Calculated properties

Task: estimate the DFT-r2SCAN result for BiO8Sb2Y (C2).
Answer: static dielectric constant κ 17.5

Q: What does r²SCAN+rVV10 give for TlBa2BiS4 (C2/m)?
A: The m_e* is 0.34 m_e.

Task: estimate the HSE06 with spin-orbit coupling result for BrI5W (C2/m).
Answer: bandgap calculated using HSE06 with SOC 0.00 eV, E_inv (HSE06, negative for inverted bands) -0.23 eV and topological bandgap E_g,topo (HSE06) 0.00 eV

Task: estimate the DFT-PBEsol result for Be3LiOsSi (R3m).
Answer: total magnetic moment per atom 0.00 μ_B/atom

Task: estimate the r²SCAN+rVV10 result for InPoTl (P3m1).
Answer: density ρ 8.61 g/cm^3, energy relative to the most stable decomposition products 49 meV atom⁻¹, cohesion energy 2.67 eV/atom and total DOS at the Fermi energy 0.08 per eV per atom

Task: estimate the DFT-r2SCAN result for Pb6ThY (Fm-3m).
Answer: atomic volume 29.1 Å3/atom

Task: estimate the DFT-r2SCAN result for Ca3In4Ni4 (I-43m).
Answer: total magnetic moment per atom 0.00 μ_B/atom

Q: What does DFT-PBEsol give for ScZr (Fd-3m)?
A: The isochoric thermal pressure coefficient γ_V at 300 K calculated with PBEsol is 2.08 MPa/K and the abs((∂p/∂T)_V) (PBEsol, 300 K) is 2.08 MPa/K.

Q: What does r²SCAN+rVV10 give for FITl (C2/m)?
A: The lowest zone-center optical phonon frequency is 30 cm⁻¹ and the highest optical phonon frequency for q → 0 including the nonanalytic term is 328 cm⁻¹.

Q: What does r²SCAN+rVV10 give for BClSe (Amm2)?
A: The density ρ is 2.88 g/cm^3 and the cohesion energy is 4.00 eV/atom.

Q: What does DFT-r2SCAN give for NbO4Sb (Pna2_1)?
A: The density ρ is 5.66 g/cm^3, the energy relative to the most stable decomposition products is -32 meV atom⁻¹ and the cohesion energy is 5.69 eV/atom.
When NbO4Sb (Pna21) is measured, the density is 5.68 g/cm³ (stibiocolumbite).

Q: What does DFT-r2SCAN give for AlLa2Pt2 (Immm)?
A: The total magnetic moment per atom is 0.00 μ_B/atom.

Task: estimate the DFT-r2SCAN result for Mg2Au2Sn (P-3m1).
Answer: total magnetic moment per atom 0.00 μ_B/atom

Task: estimate the r²SCAN+rVV10 result for Ba2Ge (Pnma).
Answer: ΔE_f -0.66 eV/atom

Task: estimate the r²SCAN+rVV10 result for CuAlCl4 (P-42c).
Answer: m*_DOS,e 0.40 m_e, electron effective mass in the lightest direction 0.39 m_e, largest principal value of the conduction-band effective mass tensor 0.42 m_e, CB to CB+1 separation ΔE at the CBM k-point 1.29 eV, density of states effective mass of holes m_dh 7.89 m_e and minimum eigenvalue of the hole effective-mass tensor 10.35 m_e

Q: What does HSE06, of the electrons alone, at long wavelengths give for monoclinic NbO4Y?
A: The birefringence Δn is 0.106 and the refractive index is 2.054.

Q: What does DFT-HSE06 give for P4PdPt (P2_1/c)?
A: The theoretical band gap is 0.67 eV.

Q: What does DFT-PBEsol give for C15 NaPt2 (Fd-3m)?
A: The room-temperature resistivity is 11.6 μΩ·cm.

Task: estimate the DFT-r2SCAN result for C14 ZrAl2 (P63/mmc).
Answer: density ρ 4.57 g/cm^3, energy relative to the most stable decomposition products -55 meV atom⁻¹, cohesion energy 4.90 eV/atom and total DOS at the Fermi energy 0.30 per eV per atom
Experimentally, it has a density of 4.561 g/cm³ (X-ray density).

Task: estimate the r²SCAN+rVV10 result for Cl3Lu (Cmcm).
Answer: total magnetic moment per atom 0.00 μ_B/atom

Task: estimate the DFT-r2SCAN result for BaGe3O9Zr (P-6c2).
Answer: static dielectric constant κ 10.4
Experimentally, BaGe3O9Zr (P-6c2) has a static permittivity of 9.45 (polycrystal, microwave resonance).

Q: What does r²SCAN, averaged at 300 K give for Sr3(BO3)2 (R-3c)?
A: The direction-averaged hole mass is 2.76 m_e.

Task: estimate the DFT-HSE06 result for irarsite (AsIrS) (P2_13).
Answer: theoretical band gap 2.43 eV

Q: What does r²SCAN+rVV10 give for AlB2-type BaGa2?
A: The density ρ is 5.40 g/cm^3, the energy relative to the most stable decomposition products is -45 meV atom⁻¹, the cohesion energy is 3.35 eV/atom and the total DOS at the Fermi energy is 0.63 per eV per atom.